| crystal | symmetry | system | functional | volume [Å³/atom] | expt. |
|---|---|---|---|---|---|
| ordered In0.5Ga0.25Al0.25N | #82 | - | PET-OMat-S (machine-learned potential) | 13.4 | - |
| La2AsBr2 | C2/m | - | r2SCAN+D3(BJ) | 32.4 | - |
| alpha-lead dioxide | - | ε_[100] = +0.5%, uniaxial | SCAN | 13.8 | unstrained PbO2 (Pbcn): volume 13.49 Å³/atom (diffraction) |
| ZnAu2Ni | #225 | - | HSE06 | 14.8 | - |
| BaSiP2O8 | C2/m | at 6 GPa | MACE-MPA-0 (machine-learned potential) | 12.1 | - |
| CuHg2InTe4 | Cm | - | mBEEF | 32.4 | - |
| Be3CdSeTe3 | #160 | at a pressure of 2 GPa | revPBE0 | 23.4 | - |
| InAg2BSe4 | #82 | - | r²SCAN | 23.5 | - |
| kesterite CZTSe | #82 | biaxial ε∥ = +1%, (001) plane | r²SCAN | 23.3 | unstrained Cu2ZnSnSe4 (I-42m): volume 22.93 Å³/atom (diffraction) |
| Au5Sr | #191 | - | PET-OMat-S (machine-learned potential) | 21.9 | volume 21.10 Å³/atom (diffraction) |
| AuLiCuPSe4 | I-4 | - | r²SCAN | 22.2 | - |
| Pb5GeTe6 | C2/m | - | PET-MAD-S 1.6 (machine-learned potential) | 33.7 | - |
| wurtzite-derived zinc silicon nitride | - | - | MS1 | 10.4 | - |
| AlYSc2O6 | #148 | - | LDA | 11.3 | - |
| GeSi3C3Sn | #6 | - | HSE06 | 13.9 | - |
| Sn2BiSbSe5 | Cm | - | r²SCAN | 29.5 | - |
| Mo3V2 | #166 | - | r²SCAN | 14.6 | - |
| Y2ScN3 | #71 | - | TM | 13.6 | - |
| SrFe2PAs | I4mm | - | HSE06 | 16.7 | - |
| SnPbTe2 | #59 | - | PBEsol | 32.3 | - |
| Ca4N2ClI | R-3m | -2.4% biaxial strain in the (11-20) plane | SevenNet-l3i5 (machine-learned potential) | 20.6 | - |
| AuCaSb | #38 | - | HSE06 | 26.4 | AuCaSb (P63/mmc): volume 23.85 Å³/atom (diffraction) |
| Ir2MoTi3 | #65 | biaxial ε∥ = -0.5%, (001) plane | MACE-MPA-0 (machine-learned potential) | 15.0 | - |
| magnesium boron nitride | #194 | ε_[1-100] = +3%, uniaxial | mBEEF | 12.4 | unstrained Mg3BN3 (P63/mmc): volume 12.46 Å³/atom (diffraction) |
| PtAgCsF6 | #149 | - | PBEsol | 20.9 | - |
| Sn2RbCsO3 | #166 | biaxial ε∥ = -2.4%, (10-10) plane | HISS | 23.7 | - |
| ScLiCs2Cl6 | #225 | at a pressure of 1 GPa | TPSS | 26.6 | ScLiCs2Cl6 (R-3m) at ambient pressure: volume 27.66 Å³/atom (diffraction) |
| In2La3 | #139 | - | r²SCAN | 32.0 | - |
| V2Pb | I4/mmm | - | r2SCAN+SOC | 16.5 | - |
| MgPd2 | Fd-3m | - | MS0 | 16.5 | - |
| AuSr2LiO4 | #123 | - | SG4 | 13.8 | - |
| GaZnAgS3 | #8 | - | PET-OMAD-S (machine-learned potential) | 20.4 | - |